AM05 gives AlGaBN3 (space group #156) a calculated minimum direct band gap of 3.351 eV.
As measured, TaBiBa2O6 (R-3) has a band gap of 3.2 eV (film, 40 nm, optical absorption). GW (G₀W₀@PBE) gives TaBiBa2O6 (space group #148) (-3% biaxial strain in the (0001) plane) a calculated minimum direct band gap of 3.505 eV.
Experiment gives AgI (F-43m) a band gap of 2.8 eV (zincblende). PBE+D3(BJ)+SOC gives AgI (space group F-43m) (started as I-4m2) a calculated minimum direct band gap of 1.068 eV.
DFT-HSE06 predicts that SnPb4Se5 (space group #139) has a calculated minimum direct band gap of 0.503 eV.
In the lab, ZnMgO2 (alloy, P63mc) shows a band gap of 4.5 eV (film). HSE06@PBE predicts that ZnMgO2 (space group #156) (+1.5% uniaxial strain along [0001]) has a calculated minimum direct band gap of 3.545 eV.
Experimentally, GaLiO2 (Pna21) has a band gap of 5.2 eV. HSE06@PBE gives GaLiO2 (space group #123) a calculated minimum direct band gap of 3.263 eV.
HSE06@PBE gives Zn2CdO3 (space group #8) (-1% uniaxial strain along [010]) a calculated minimum direct band gap of 1.726 eV.
DFT-PBE predicts that Al2BiLaO6 (space group #155) (+0.75% biaxial strain in the (0001) plane) has a calculated minimum direct band gap of 2.715 eV.
DFT-r2SCAN gives Rb3TaO8 (space group I-42m) (+2.4% uniaxial strain along [100], other dimensions held) a calculated minimum direct band gap of 3.931 eV.
DFT-r2SCAN predicts that GaIn2Cu3Se6 (space group #115) (remark: doubtful: the gap is so narrow that the bands may be crossed or inverted) has a calculated minimum direct band gap of 0.043 eV.
DFT-PBE predicts that HfNF (space group #2) (-1% biaxial strain in the (001) plane) has a calculated minimum direct band gap of 3.076 eV.
DFT-PBEsol gives SnTiPb2O6 (space group #107) a calculated minimum direct band gap of 2.608 eV.